DFT results

crystal & space group & case & theory & remark & result & measured \\
\hline
ZnAl2SnO6 & R3 & R3 order with 77% unlike pairs & SevenNet-l3i5 (machine-learned potential) & - & E$_f$ -2.22 eV/atom & - \\
orthorhombic Mo$_{14}$NbTi & Cmmm, No. 65 & ε_[001] = +1.5%, uniaxial & DFT (PBEsol) & - & theoretical band gap 0.00 eV & - \\
rock-salt NZr & - & - & r2SCAN meta-GGA & - & stiffness matrix element C44 128.0 GPa; Poisson's ratio ν$_H$ in the Hill approximation 0.249; v$_L$ (polycrystal) 8.108 km/s; v$_t$ (polycrystal) 4.690 km/s; Debye temperature Θ$_D$ from the average sound velocity 675.9 K & C44 138 GPa (295 K, neutron scattering), Poisson's ratio 0.26, Debye temperature 515 K (B1, calorimetric, computed per mole of metal atoms, not per mole of all atoms, low-temperature specific heat) \\
trigonal Al$_2$MoTi$_3$ & P-3m1, No. 164 & ε_[0001] = +0.75%, uniaxial & r2SCAN+rVV10 & - & theoretical band gap 0.00 eV & - \\
orthorhombic HfNiSi$_2$ & Pmn2$_1$, No. 31 & - & DFT (PBEsol) & - & theoretical band gap 0.00 eV & - \\
rhombohedral ordered Al$_{0.5}$Ga$_{1.5}$O$_3$ & R3, No. 146 & +1% (0001) biaxial strain & DFT-LDA & - & orientationally averaged effective hole mass (harmonic average) 1.514 m_0 & - \\
orthorhombic Ba$_3$Ga$_2$Ge$_2$ & Immm, No. 71 & fixed Ba$_3$Al$_2$Ge$_2$ cell & r2SCAN meta-GGA & - & theoretical band gap 0.00 eV & - \\
NiMn2NbO6 & P1 & - & DFT (PBEsol) & - & polycrystalline shear modulus in the Voigt-Reuss-Hill approximation 56.51 GPa; polycrystalline Young's modulus (Hill) 151.1 GPa; largest local magnetic moment (spin contribution) 3.587 Bohr magnetons; Poisson's ratio ν$_H$ in the Hill approximation 0.337; v$_L$ (polycrystal) 6.328 km/s; v$_t$ (polycrystal) 3.140 km/s & - \\
trigonal ordered SnS$_{0.5}$Se$_{1.5}$ & P3m1, No. 156 & - & r2SCAN+D3(BJ) & - & E$_f$ -0.18 eV/atom & - \\
orthorhombic Al$_2$Se$_3$ & Pna2$_1$, No. 33 & ε_[100] = +0.8%, uniaxial & r2SCAN meta-GGA & doubtful & electron effective mass m* 0.17 m_0 & - \\
cubic BaO$_3$Ti & - & - & PBEsol0 & - & theoretical band gap 3.83 eV & band gap 3.41 eV (thermal gap from high-temperature equilibrium conductivity (above 600 C), conductivity minimum vs PO2) \\
monoclinic ordered Sn$_{0.25}$Ge$_{0.75}$O$_2$ & C2/m, No. 12 & ε_[100] = -2%, uniaxial & DFT (PBEsol) & - & orientationally averaged effective hole mass (harmonic average) 1.540 m_0; strain energy 2.221 meV per atom; uniaxial stress (tension positive) -3.275 GPa & - \\
Rb3VSeTe3 & R3m & on the lattice of Rb3NbSeTe3 & r2SCAN meta-GGA & - & electron effective mass m* 1.26 m_0 & - \\
orthorhombic NbO$_7$Y$_3$ & Pnma, No. 62 & - & mBEEF & doubtful: it includes the strain energy of another functional's geometry & E$_f$ -3.68 eV/atom & - \\
monoclinic HfO$_6$SnSr$_2$ & C2/m, No. 12 & at 10 GPa & r2SCAN meta-GGA & - & unit cell dimension a 9.768 Å; b 5.641 Å; lattice parameter c 5.699 Å; D$_{calc}$ 7.395 g cm⁻³; mean NN distance 2.114 Å; mean bond length between the Sn site and its 6 nearest neighbours 2.027 Å & - \\
tetragonal AgFePt$_6$ & P4/mmm, No. 123 & - & EAM (force field) & - & polycrystalline shear modulus in the Voigt-Reuss-Hill approximation 68.62 GPa; polycrystalline Young's modulus (Hill) 189.4 GPa; stiffness matrix element C11 336.3 GPa; stiffness matrix element C12 239.5 GPa; stiffness matrix element C13 229.2 GPa; stiffness matrix element C33 301.6 GPa & - \\
Na5NpO6 & C2/m & - & SOGGA11 & - & theoretical band gap 1.38 eV & - \\
tetragonal Al$_8$W & I4/mmm, No. 139 & +2% (001) biaxial strain & r2SCAN+rVV10 & - & theoretical band gap 0.00 eV & - \\
rhombohedral Al$_5$As$_2$N$_2$Sb & R3m, No. 160 & - & mTASK & - & density of states N(E) averaged over approximately E$_F$ ± 0.2 eV 0.061 states/eV per atom & - \\
ε-FeSi & P2$_1$3, No. 198 & at 8 GPa & PET-OMat-S (machine-learned potential) & - & softest optical mode frequency at q = 0 (negative if unstable) 217.3 cm⁻¹ & - \\
IrTeBr & P3m1 & - & PET-OMat-S (machine-learned potential) & doubtful: it includes the strain energy of another functional's geometry & E$_f$ -0.30 eV/atom & - \\
tetragonal CrLa$_2$P$_4$Ru$_3$ & P-4m2, No. 115 & - & WC & - & theoretical band gap 0.00 eV & - \\
1T-SiTe$_2$ & - & [11-20] axis strained by +3%, remaining dimensions unchanged & DFT-LDA & - & density of states N(E) averaged over approximately E$_F$ ± 0.2 eV 0.503 states/eV per atom; Fermi velocity averaged over the Fermi surface 4.677 10⁵ m/s & - \\
rhombohedral NaS$_2$Sc & R-3m, No. 166 & ε_[11-20] = +3%, uniaxial & DFT (PBEsol) & - & softest optical mode frequency at q = 0 (negative if unstable) 137.8 cm⁻¹; relative permittivity ε$_r$ (electronic contribution, averaged over directions) 6.241; long-wavelength refractive index n$_∞$ averaged over polarisation directions 2.498 & - \\